Relaxed structures from a DFT study of Ba on Pb's site in Pb2ZrTiO6 (R3m)

They can include metastable forms and reference structures, such as a clean host or a free molecule. Learned potentials proposed many of the starting structures, and made any amorphous part.

A periodic cell (1 Ba, 36 O, 11 Pb, 6 Ti and 6 Zr atoms, charge +3, net moment 1 μB), relaxed in HSE06:
60
Lattice="5.7339 -6.621 -4.7477 -2.867 8.2762 -4.7477 5.7339 6.621 4.7477" pbc="T T T"
O 4.303 2.381 -7.53
O 1.591 2.527 -7.534
Ti 2.927 1.791 -6.208
O 1.469 5.826 -5.407
O 4.263 0.792 -5.293
O 7.238 5.825 -5.316
O 5.75 -1.697 -5.247
O 4.472 5.802 -5.237
O 2.944 3.267 -5.09
Pb 6.037 3.207 -4.986
Pb 3.012 -1.635 -4.811
Zr 2.892 5.212 -4.249
Zr 5.825 0.046 -3.897
Zr 8.663 4.901 -3.844
O 3.017 -3.199 -2.906
O 4.305 -0.86 -2.91
O 5.653 1.888 -2.922
O 6.943 4.216 -2.893
O 8.541 6.701 -2.879
O 2.855 6.771 -2.908
O 1.546 9.168 -2.903
Pb 5.462 -3.176 -2.762
O 7.315 -0.755 -2.824
O 1.496 4.19 -2.769
Ba 2.897 1.514 -2.734
O 4.241 9.146 -2.742
Pb 8.798 1.396 -2.502
Pb 6.064 6.54 -2.494
Pb -0.125 6.749 -2.47
Pb 2.783 11.398 -2.486
O 2.755 4.11 -2.374
Ti 2.924 8.156 -1.614
Ti 2.748 -1.658 -1.502
Ti 8.711 -1.67 -1.459
Ti -0.071 3.247 -1.425
Ti 5.907 3.205 -1.427
O 4.405 2.476 -0.567
O 5.662 4.963 -0.631
O 1.383 7.552 -0.616
O 2.945 -0.068 -0.497
O 8.763 0 -0.518
O 7.209 2.446 -0.513
O 1.398 2.49 -0.529
O 10.064 2.491 -0.49
O 4.265 7.54 -0.487
O 7.191 7.479 -0.541
O 2.808 9.949 -0.529
O 4.337 12.411 -0.528
Pb 5.526 9.693 -0.2
Pb 5.52 0.167 -0.138
Pb 2.851 14.806 -0.025
Pb 2.925 4.965 0.07
Zr 2.803 1.701 0.814
Zr 5.789 6.556 0.812
Zr 8.605 1.589 0.913
O 5.766 8.385 1.844
O 2.978 3.45 1.867
O 7.303 5.751 1.89
O 4.244 5.852 1.906
O 4.484 10.74 1.9

A periodic cell (1 Ba, 36 O, 11 Pb, 6 Ti and 6 Zr atoms, charge +4), relaxed in HSE06:
60
Lattice="5.7339 -6.621 -4.7477 -2.867 8.2762 -4.7477 5.7339 6.621 4.7477" pbc="T T T"
O 3.148 0.058 -7.448
Pb 2.823 4.533 -7.401
O 4.387 2.624 -7.204
Ti 3.023 1.495 -6.314
O 2.582 3.353 -5.266
O 4.344 5.839 -5.216
O 5.754 -1.844 -5.126
O 7.311 6.211 -5.057
O 4.253 0.882 -5.046
O 1.35 6.102 -5.014
Pb 5.85 3.125 -4.778
Zr 2.842 4.954 -3.953
Zr 5.693 -0.177 -3.913
Zr 8.7 5.013 -3.944
O 7.429 8.996 -3.141
O 0.246 1.837 -2.988
O 1.477 8.8 -2.967
O 3.176 -3.35 -2.759
O 7.363 -0.811 -2.795
Ba 2.884 1.643 -2.773
O 5.915 1.751 -2.798
O 4.388 4.041 -2.809
O 7.18 4.299 -2.8
Pb 0.198 6.636 -2.651
O 4.257 9.093 -2.692
Pb 8.417 1.571 -2.632
O 1.468 4.198 -2.608
Pb 5.709 6.373 -2.636
O 2.987 6.582 -2.639
O 4.307 -0.68 -2.471
Ti 2.922 -1.874 -1.759
Ti -0.098 3.327 -1.681
Ti 8.439 -1.655 -1.545
Ti 5.611 3.217 -1.485
Ti 2.925 8.321 -1.512
O 10.216 2.147 -0.694
Pb 2.746 5.204 -0.605
O 7.182 7.457 -0.62
O 2.689 9.968 -0.558
O 4.358 12.513 -0.628
O 8.52 0.025 -0.504
O 1.507 0.813 -0.491
O 4.357 2.332 -0.5
O 7.245 2.645 -0.482
Pb 8.301 4.9 -0.516
O 5.711 4.951 -0.524
O 1.426 7.361 -0.518
Pb 10.869 0.016 -0.388
O 1.438 2.247 -0.4
O 4.216 7.505 -0.38
Pb 5.625 -0.159 -0.306
Pb 5.861 9.72 -0.262
Zr 8.429 1.601 0.814
Zr 5.774 6.652 0.794
Zr 2.957 1.768 1.1
O 7.38 5.634 1.764
O 4.412 10.689 1.945
O 3.166 3.443 2.121
Pb 5.722 3.564 2.264
O 4.544 6.008 2.313

A periodic cell (1 Ba, 36 O, 11 Pb, 6 Ti and 6 Zr atoms, charge +2), relaxed in DD-RSH-CAM:
60
Lattice="5.7339 -6.621 -4.7477 -2.867 8.2762 -4.7477 5.7339 6.621 4.7477" pbc="T T T"
O 4.215 2.523 -7.603
Ti 2.932 1.7 -6.242
O 5.743 -1.612 -5.288
O 4.297 0.876 -5.31
O 2.929 3.332 -5.285
O 1.36 5.839 -5.324
O 7.21 5.819 -5.318
O 4.424 5.826 -5.221
Pb 6.019 3.143 -4.977
Pb 3.01 -1.704 -4.718
Zr 2.832 5.188 -4.198
Zr 5.79 -0.012 -3.828
Zr 8.646 4.911 -3.84
O 4.205 -0.807 -2.898
O 5.634 1.9 -2.912
O -1.215 4.178 -2.883
O 6.953 4.216 -2.896
O 8.563 6.731 -2.884
O 2.838 6.818 -2.909
O 1.525 9.153 -2.859
O 7.282 -0.714 -2.761
O 1.494 4.147 -2.823
O 4.212 9.145 -2.84
O 7.306 9.147 -2.81
Pb 5.836 -3.593 -2.676
Ba 2.843 1.573 -2.746
Pb 8.75 1.33 -2.476
O 2.896 4.093 -2.47
Pb 6.017 6.558 -2.467
Pb -0.016 6.573 -2.393
Pb 2.938 11.495 -2.412
Ti 2.913 8.198 -1.565
Ti 8.673 -1.708 -1.487
Ti 2.822 -1.637 -1.498
Ti 5.895 3.205 -1.44
Ti -0.036 3.266 -1.446
O 5.643 4.977 -0.663
O 1.419 7.563 -0.558
O 4.269 12.456 -0.571
O 2.831 -0.029 -0.522
O 8.717 0.014 -0.537
O 4.386 2.531 -0.539
O 7.19 2.45 -0.535
O 1.392 2.581 -0.501
O 10.079 2.557 -0.491
O 7.201 7.499 -0.548
O 4.299 7.551 -0.537
O 2.857 9.955 -0.536
Pb 2.905 4.862 -0.065
Pb 5.596 9.728 -0.117
Pb 2.925 14.748 -0.079
Pb 5.738 0.146 -0.007
Zr 2.904 1.652 0.799
Zr 5.749 6.542 0.824
Zr 8.652 1.625 0.903
O 2.828 3.439 1.892
O 8.604 3.426 1.852
O 4.227 5.828 1.914
O 7.241 5.751 1.867
O 5.728 8.377 1.86

A periodic cell (1 Ba, 36 O, 11 Pb, 6 Ti and 6 Zr atoms), relaxed in DD-RSH-CAM:
60
Lattice="5.7339 -6.621 -4.7477 -2.867 8.2762 -4.7477 5.7339 6.621 4.7477" pbc="T T T"
O 4.215 2.441 -7.62
Pb 2.889 4.946 -7.132
Ti 2.876 1.656 -6.254
O 5.721 -1.647 -5.338
O 4.271 0.851 -5.297
O 2.866 3.285 -5.3
O 1.427 5.78 -5.336
O 4.313 5.787 -5.324
O 7.156 5.795 -5.329
Pb 5.751 -6.598 -4.73
Pb 2.876 -1.68 -4.724
Pb -0.022 3.336 -4.73
Pb 5.764 3.329 -4.734
Zr 5.766 -0.016 -3.864
Zr 2.87 5.001 -3.863
Zr 8.604 4.974 -3.859
O 7.25 -0.897 -2.875
O 4.208 -0.845 -2.887
O 5.706 1.751 -2.892
O 1.361 4.079 -2.881
O 4.366 4.077 -2.88
O 7.086 4.088 -2.89
O 2.857 6.733 -2.881
O 8.604 6.726 -2.877
O 1.509 9.053 -2.878
O 4.209 9.062 -2.885
O 7.249 9.055 -2.877
Ba 2.868 1.651 -2.696
Pb 8.612 1.697 -2.379
Pb 5.745 6.633 -2.379
Pb 0.016 6.66 -2.394
Ti 8.603 -1.653 -1.483
Ti 2.869 -1.643 -1.47
Ti 0.019 3.312 -1.476
Ti 5.721 3.306 -1.48
Ti 2.867 8.285 -1.49
O 8.6 -0.009 -0.584
O 7.169 2.484 -0.596
O 10.03 2.483 -0.595
O 5.738 4.974 -0.596
O 1.437 7.457 -0.586
O 4.296 7.461 -0.589
O 7.199 7.465 -0.552
O 2.858 9.927 -0.588
O 4.306 12.399 -0.591
O 2.86 -0.06 -0.523
O 1.382 2.518 -0.528
O 4.352 2.512 -0.525
Pb 5.724 0.039 0.018
Pb 2.87 4.926 0.026
Zr 2.871 1.654 0.85
Zr 8.602 1.654 0.89
Zr 5.708 6.609 0.883
O 8.602 3.412 1.848
O 2.863 3.401 1.865
O 4.216 5.727 1.87
O 7.251 5.769 1.865
O 5.761 8.37 1.859
O 4.375 10.698 1.855
Pb 5.728 3.317 2.356

A periodic cell (1 Ba, 36 O, 11 Pb, 6 Ti and 6 Zr atoms, charge +1, net moment 1 μB), relaxed in DD-RSH-CAM with forces of up to 0.12 eV/Å left:
60
Lattice="5.7339 -6.621 -4.7477 -2.867 8.2762 -4.7477 5.7339 6.621 4.7477" pbc="T T T"
Pb 2.877 1.672 -9.47
O 4.19 2.45 -7.623
Ti 2.882 1.669 -6.233
O 5.64 -1.661 -5.329
O 4.258 0.831 -5.293
O 2.879 3.27 -5.265
O 1.43 5.761 -5.295
O 4.329 5.78 -5.307
O 7.167 5.833 -5.325
Pb 3.123 -1.726 -4.87
Pb 0.045 3.429 -4.76
Pb 5.801 3.339 -4.744
Zr 5.778 0.001 -3.851
Zr 8.634 4.973 -3.894
Zr 2.922 5.015 -3.847
O 7.214 -0.933 -2.86
O 4.174 -0.842 -2.898
O 5.724 1.754 -2.885
O 1.35 4.103 -2.872
O 7.09 4.115 -2.887
O 2.866 6.75 -2.881
O 8.561 6.717 -2.882
O 1.472 9.007 -2.878
O 4.165 9.138 -2.888
O 7.22 9.052 -2.864
O 4.377 4.079 -2.843
Ba 2.88 1.661 -2.725
Pb 5.972 -3.344 -2.416
Pb 8.58 1.783 -2.387
Pb 5.91 6.597 -2.44
Pb 0.069 6.697 -2.411
Ti 2.963 -1.692 -1.455
Ti 8.641 -1.61 -1.479
Ti 0.037 3.298 -1.504
Ti 5.712 3.328 -1.462
Ti 2.849 8.297 -1.518
O 2.808 -0.071 -0.558
O 7.161 2.487 -0.604
O 9.993 2.537 -0.577
O 5.739 4.982 -0.558
O 1.422 7.441 -0.59
O 4.271 7.501 -0.578
O 2.79 9.929 -0.602
O 4.35 12.327 -0.575
O 8.574 -0.005 -0.549
O 1.372 2.529 -0.522
O 4.347 2.508 -0.506
O 7.19 7.456 -0.536
Pb 5.808 0.051 -0.005
Pb 2.845 4.879 0.021
Zr 2.891 1.621 0.827
Zr 5.571 6.694 0.774
Zr 8.612 1.684 0.899
O 8.521 3.481 1.827
O 2.804 3.369 1.861
O 4.167 5.742 1.856
O 5.781 8.332 1.901
O 4.348 10.645 1.854
O 7.156 5.773 1.984
Pb 5.782 3.284 2.33

A periodic cell (1 Ba, 36 O, 11 Pb, 6 Ti and 6 Zr atoms, charge +4), relaxed in DD-RSH-CAM with forces of up to 0.21 eV/Å left:
60
Lattice="5.7339 -6.621 -4.7477 -2.867 8.2762 -4.7477 5.7339 6.621 4.7477" pbc="T T T"
O 1.628 2.544 -7.554
O 4.335 2.378 -7.539
Ti 2.928 1.799 -6.236
O 1.406 5.719 -5.357
O 7.127 5.661 -5.414
O 4.357 5.834 -5.357
O 4.18 0.718 -5.288
O 6.229 -1.72 -5.178
O 2.929 3.235 -5.115
Pb 6.065 3.289 -4.96
Pb 2.906 -1.697 -4.762
Zr 2.865 5.204 -4.15
Zr 5.731 0.149 -3.921
Zr 8.722 4.868 -3.814
O 2.67 6.899 -3.038
O 4.358 -0.925 -2.901
O 7.413 -0.574 -2.939
O 5.634 1.902 -2.925
O 7.026 4.15 -2.865
O 8.462 6.684 -2.924
Ba 2.856 1.645 -2.759
O -1.181 4.211 -2.769
O 1.579 9.291 -2.832
Pb 5.496 -3.169 -2.724
O 1.622 4.118 -2.715
Pb 8.833 1.471 -2.484
Pb 6.092 6.491 -2.474
Pb -0.097 6.775 -2.529
O 4.38 9.012 -2.549
O 2.894 4.325 -2.116
Ti 2.809 8.241 -1.69
Ti 2.767 -1.68 -1.497
Ti 8.687 -1.596 -1.458
Ti 0.017 3.243 -1.453
Ti 5.94 3.173 -1.381
O 1.259 7.61 -0.683
O 1.388 2.303 -0.607
O 4.467 2.374 -0.565
O 5.806 4.869 -0.557
O 7.048 7.526 -0.583
O 4.306 12.423 -0.552
O 3.03 -0.105 -0.474
O 8.782 -0.034 -0.473
O 7.246 2.382 -0.487
O 3.849 6.944 -0.46
O 10.143 2.6 -0.45
O 2.888 9.854 -0.449
Pb 5.475 0.111 -0.266
Pb 5.692 9.786 -0.199
Pb 2.667 5.213 0.017
Pb 2.865 14.855 -0.007
Zr 2.833 1.722 0.74
Zr 5.747 6.505 0.839
Zr 8.589 1.567 0.971
O 2.86 3.657 1.469
O 5.674 8.387 1.777
O 8.688 3.399 1.879
O 7.324 5.772 1.879
O 4.3 5.797 2.008
Pb 5.657 3.243 2.302

A periodic cell (1 Ba, 36 O, 11 Pb, 6 Ti and 6 Zr atoms, charge +3, net moment 1 μB), relaxed in DD-RSH-CAM with forces of up to 0.12 eV/Å left:
60
Lattice="5.7339 -6.621 -4.7477 -2.867 8.2762 -4.7477 5.7339 6.621 4.7477" pbc="T T T"
O 4.288 2.38 -7.545
Ti 2.918 1.801 -6.203
O 1.461 5.852 -5.425
O 5.738 -1.699 -5.256
O 4.266 0.823 -5.298
O 7.232 5.818 -5.32
O 4.47 5.822 -5.248
O 2.922 3.289 -5.121
Pb 6.059 3.199 -4.954
Pb 3.01 -1.636 -4.791
Pb 8.57 8.171 -4.754
Zr 2.891 5.24 -4.278
Zr 5.837 0.041 -3.89
Zr 8.679 4.895 -3.842
O 4.306 -0.864 -2.932
O 5.675 1.877 -2.911
O 6.959 4.201 -2.889
O 8.53 6.689 -2.883
O 2.849 6.772 -2.912
O 1.531 9.162 -2.915
Pb 5.427 -3.18 -2.765
O 7.334 -0.752 -2.839
O 1.476 4.21 -2.787
O 4.23 9.135 -2.751
O 7.317 9.131 -2.794
Ba 2.908 1.508 -2.725
Pb 8.793 1.39 -2.472
Pb 6.086 6.524 -2.473
Pb 2.767 11.399 -2.454
O 2.721 4.11 -2.44
Pb -0.126 6.777 -2.438
Ti 2.93 8.154 -1.617
Ti 2.744 -1.651 -1.492
Ti 8.71 -1.674 -1.467
Ti -0.077 3.249 -1.419
Ti 5.929 3.203 -1.416
O 4.425 2.478 -0.571
O 5.704 4.955 -0.619
O 1.379 7.555 -0.625
O 2.939 -0.063 -0.509
O 8.773 0 -0.529
O 7.219 2.435 -0.508
O 1.406 2.515 -0.534
O 10.078 2.487 -0.478
O 4.269 7.544 -0.493
O 7.195 7.493 -0.541
O 2.797 9.944 -0.539
O 4.335 12.415 -0.527
Pb 5.529 9.66 -0.175
Pb 5.504 0.196 -0.119
Pb 2.932 4.953 0.068
Zr 2.781 1.706 0.822
Zr 5.796 6.552 0.829
Zr 8.597 1.576 0.917
O 8.753 3.416 1.838
O 5.783 8.382 1.842
O 2.988 3.449 1.872
O 4.253 5.847 1.908
O 7.312 5.753 1.888
O 4.473 10.712 1.902

A periodic cell (1 Ba, 36 O, 11 Pb, 6 Ti and 6 Zr atoms, charge +4), relaxed in DD-RSH-CAM with forces of up to 0.11 eV/Å left:
60
Lattice="5.7339 -6.621 -4.7477 -2.867 8.2762 -4.7477 5.7339 6.621 4.7477" pbc="T T T"
O 3.129 0.068 -7.456
Pb 2.804 4.5 -7.391
O 4.366 2.619 -7.221
Ti 3.034 1.49 -6.298
O 2.602 3.339 -5.266
O 5.796 -1.824 -5.153
O 4.345 5.872 -5.19
O 4.264 0.866 -5.064
O 1.361 6.07 -5.057
O 7.349 6.222 -5.098
Pb 5.89 3.143 -4.733
Zr 5.689 -0.182 -3.901
Zr 2.852 4.937 -3.947
Zr 8.73 5.033 -3.924
O 7.412 9.014 -3.159
O 0.249 1.838 -3.004
O 7.183 4.297 -2.851
O 1.455 8.817 -2.946
O 3.146 -3.354 -2.786
O 7.348 -0.795 -2.773
Ba 2.883 1.628 -2.759
O 5.887 1.757 -2.8
O 4.394 4.052 -2.796
O 2.93 6.582 -2.658
O 4.229 9.067 -2.723
Pb 8.411 1.578 -2.596
O 1.477 4.168 -2.63
Pb 5.723 6.348 -2.609
Pb 0.217 6.67 -2.609
O 4.293 -0.702 -2.503
Ti 2.926 -1.895 -1.766
Ti -0.086 3.337 -1.684
Ti 8.425 -1.649 -1.538
Ti 5.6 3.204 -1.468
Ti 2.928 8.334 -1.506
O 10.233 2.154 -0.722
O 5.765 4.949 -0.55
Pb 2.715 5.223 -0.605
O 7.203 7.457 -0.609
O 2.717 9.957 -0.558
O 4.37 12.495 -0.646
O 8.549 0.035 -0.519
O 1.487 0.822 -0.483
O 4.349 2.354 -0.488
O 7.243 2.623 -0.514
Pb 8.274 4.89 -0.478
O 1.443 7.36 -0.514
Pb 10.858 0.04 -0.393
O 1.441 2.247 -0.4
O 4.237 7.488 -0.422
Pb 5.609 -0.204 -0.268
Pb 5.88 9.713 -0.241
Zr 8.403 1.588 0.823
Zr 5.772 6.657 0.795
Zr 2.944 1.785 1.115
O 7.373 5.628 1.758
O 4.433 10.697 1.941
O 3.124 3.453 2.139
Pb 5.699 3.597 2.317
O 4.548 6.031 2.301

A periodic cell (36 O, 12 Pb, 6 Ti and 6 Zr atoms), relaxed in HSE06 with forces of up to 0.13 eV/Å left:
60
Lattice="5.7339 -6.621 -4.7477 -2.867 8.2762 -4.7477 5.7339 6.621 4.7477" pbc="T T T"
O 4.225 2.377 -7.622
Ti 2.877 1.687 -6.256
O 1.433 5.795 -5.351
O 5.732 -1.66 -5.343
O 4.266 0.816 -5.339
O 2.825 3.297 -5.338
O 4.33 5.804 -5.31
O 7.157 5.81 -5.348
Pb 2.938 -1.667 -4.764
Pb 0.054 3.295 -4.777
Pb 5.763 3.306 -4.767
Pb 8.507 8.227 -4.78
Zr 5.762 0.018 -3.888
Zr 8.634 4.931 -3.9
Zr 2.869 5.003 -3.903
O 4.281 -0.923 -2.902
O 7.274 -0.858 -2.897
O 5.739 1.766 -2.895
O 1.372 4.052 -2.917
O 4.327 4.055 -2.903
O 7.032 4.16 -2.905
O 2.795 6.74 -2.885
O 8.502 6.697 -2.908
O 1.491 9.111 -2.928
O 4.183 9.08 -2.871
O 7.244 9.072 -2.905
Pb 5.511 -3.259 -2.484
Pb 8.76 1.514 -2.476
Pb 2.906 1.832 -2.464
Pb 5.908 6.525 -2.474
Pb 0.01 6.691 -2.437
Ti 8.567 -1.699 -1.506
Ti 2.807 -1.622 -1.497
Ti -0.012 3.331 -1.508
Ti 5.778 3.287 -1.504
Ti 2.914 8.232 -1.513
O 2.919 -0.016 -0.573
O 8.655 0.002 -0.603
O 1.444 2.498 -0.609
O 4.317 2.485 -0.597
O 7.145 2.5 -0.564
O 10.064 2.489 -0.585
O 5.722 4.973 -0.605
O 1.402 7.474 -0.611
O 7.149 7.46 -0.607
O 2.804 9.94 -0.596
O 4.314 12.431 -0.567
O 4.24 7.462 -0.544
Pb 5.61 0.033 -0.041
Pb 2.924 4.989 -0.028
Zr 2.791 1.665 0.844
Zr 8.556 1.624 0.854
Zr 5.793 6.596 0.852
O 2.931 3.423 1.847
O 8.683 3.387 1.843
O 4.223 5.81 1.84
O 5.696 8.359 1.838
O 7.293 5.735 1.863
O 4.389 10.714 1.864
Pb 5.617 3.181 2.281

A periodic cell (36 O, 12 Pb, 6 Ti and 6 Zr atoms), relaxed in DD-RSH-CAM with forces of up to 0.13 eV/Å left:
60
Lattice="5.7339 -6.621 -4.7477 -2.867 8.2762 -4.7477 5.7339 6.621 4.7477" pbc="T T T"
O 4.207 2.425 -7.633
Ti 2.913 1.712 -6.245
O 7.167 5.83 -5.353
O 5.773 -1.637 -5.339
O 4.299 0.866 -5.328
O 2.824 3.318 -5.338
O 1.43 5.81 -5.345
O 4.332 5.839 -5.32
Pb 2.889 -1.664 -4.732
Pb 0.102 3.332 -4.748
Pb 5.811 3.33 -4.748
Zr 5.74 0.029 -3.878
Zr 2.919 5.036 -3.897
Zr 8.673 4.955 -3.882
O 4.277 -0.907 -2.888
O 7.3 -0.806 -2.902
O 5.798 1.787 -2.902
O 1.418 4.078 -2.922
O 4.367 4.075 -2.895
O 7.072 4.179 -2.911
O 8.518 6.725 -2.915
O 2.794 6.762 -2.887
O 1.478 9.121 -2.924
O 4.175 9.093 -2.869
O 7.24 9.083 -2.906
Pb 5.507 -3.243 -2.459
Pb 8.626 1.564 -2.432
Pb 2.84 1.875 -2.438
Pb 5.962 6.56 -2.436
Pb 0.096 6.717 -2.401
Ti 8.58 -1.674 -1.504
Ti 2.819 -1.587 -1.485
Ti -0.027 3.347 -1.498
Ti 5.754 3.318 -1.496
Ti 2.941 8.273 -1.497
O 2.901 -0.002 -0.559
O 8.656 0.029 -0.61
O 1.464 2.525 -0.613
O 4.341 2.502 -0.598
O 7.176 2.507 -0.592
O 10.083 2.52 -0.576
O 5.779 4.981 -0.606
O 1.437 7.489 -0.603
O 4.264 7.476 -0.55
O 7.184 7.477 -0.604
O 2.823 9.959 -0.597
O 4.315 12.446 -0.578
Pb 11.383 -0.012 -0.01
Pb 5.603 0.067 -0.007
Pb 2.886 5.039 0.004
Zr 8.555 1.637 0.869
Zr 2.796 1.701 0.865
Zr 5.783 6.643 0.871
O 8.681 3.4 1.837
O 4.25 5.798 1.841
O 5.785 8.395 1.848
O 2.913 3.452 1.859
O 7.295 5.739 1.865
O 4.429 10.734 1.873
Pb 5.626 3.273 2.321
